rhombohedral CGaLaO in #166; SevenNet-l3i5+D3(BJ) (machine-learned potential); volume per atom 15 A^3/atom
trigonal Hg<sub>3</sub>SSe<sub>2</sub> in #156; HSE06; volume per atom 28 A^3/atom
monoclinic PbSe<sub>5</sub>Sn<sub>4</sub> in #12; LDA; volume per atom 26 A^3/atom
tetragonal Cu<sub>5</sub>SbSn in #123; vdW-DF3-opt1; volume per atom 16 A^3/atom
monoclinic CuK<sub>5</sub>O<sub>4</sub> in #12; PBEsol+U+D3(BJ); volume per atom 18 A^3/atom
Cs3NbSe3Te in R3m; HSE06; volume per atom 43 A^3/atom
cubic Co<sub>5</sub>Zr in #216; MS1; volume per atom 13 A^3/atom
rhombohedral AsSSn<sub>2</sub> in #166, ε_[11-20] = -3.6%, uniaxial; PET-OMat-S (machine-learned potential); volume per atom 24 A^3/atom
orthorhombic Al<sub>3</sub>CuNiPt in #38; r²SCAN; volume per atom 13 A^3/atom
orthorhombic CTi<sub>3</sub> in #71; LDA; volume per atom 14 A^3/atom
cubic potassium tetrahydrogallate (KGaH<sub>4</sub>) in #216; GAM; volume per atom 18 A^3/atom [experimental value: KGaH4 (Pnma): volume 15.26 Å³/atom (diffraction)]
CrB-type zirconium monosilicide, biaxially strained by +2% in the (010) plane; HSE06; volume per atom 18 A^3/atom [experimental value: unstrained ZrSi (Cmcm): volume 17.49 Å³/atom (diffraction)]
monoclinic Se<sub>4</sub>Si<sub>3</sub> in #12; r²SCAN; volume per atom 21 A^3/atom
zinc-blende strontium monoxide in #216; PBEsol (remark: doubtful: two programs disagree under PBEsol); volume per atom 21 A^3/atom [experimental value: SrO (Fm-3m): volume 17.01 Å³/atom (diffraction)]
TiPdAl in P63/mmc; PET-OMAD-S (machine-learned potential); volume per atom 15 A^3/atom
Mg2Al2Te4Se in P-3m1; PET-OMAD-S+D3(BJ) (machine-learned potential); volume per atom 27 A^3/atom
SnGe2SiSe8 in P-4; PBEsol; volume per atom 27 A^3/atom
orthorhombic AgMgZn in #74; MACE-MPA-0 (machine-learned potential); volume per atom 18 A^3/atom
cubic NaPd<sub>2</sub> in #227; MS-PBEl; volume per atom 18 A^3/atom
Cs2Na2Mg4SbAs3 in I4mm; PBEsol; volume per atom 30 A^3/atom
Na2MnSnS4 in I-4, +3% biaxial strain in the (001) plane; PET-OMat-S (machine-learned potential); volume per atom 26 A^3/atom
trigonal BeCd<sub>3</sub>Te<sub>4</sub> in #156; PBEsol; volume per atom 31 A^3/atom
orthorhombic ordered In<sub>0.5</sub>Ga<sub>0.5</sub>P<sub>0.75</sub>Sb<sub>0.25</sub> in #35; SG4; volume per atom 25 A^3/atom
monoclinic As<sub>3</sub>AuO<sub>8</sub> in #12; HSE06; volume per atom 15 A^3/atom
CsCu2BiCl6 in R-3, at 1 GPa; MACE-MPA-0+D3(BJ) (machine-learned potential); volume per atom 31 A^3/atom
Cs2ThCl4IBr in Cm; r²SCAN+D3(BJ)+SOC; volume per atom 37 A^3/atom
WPt3 in P4/mmm; PBEsol; volume per atom 15 A^3/atom
tetragonal AgBa<sub>2</sub>Li<sub>3</sub>Y<sub>2</sub> in #107; HSE06; volume per atom 32 A^3/atom
alpha-germanium(II) sulfide; rVV10; volume per atom 22 A^3/atom [experimental value: volume 20.48 Å³/atom (diffraction)]
orthorhombic BaPb<sub>2</sub> in #62; PET-OMat-S+D3(BJ) (machine-learned potential); volume per atom 36 A^3/atom
rhombohedral AgCu<sub>3</sub>MgSn in #160; PBEsol; volume per atom 15 A^3/atom
stannite BeCu<sub>2</sub>S<sub>4</sub>Sn; HSE06; volume per atom 18 A^3/atom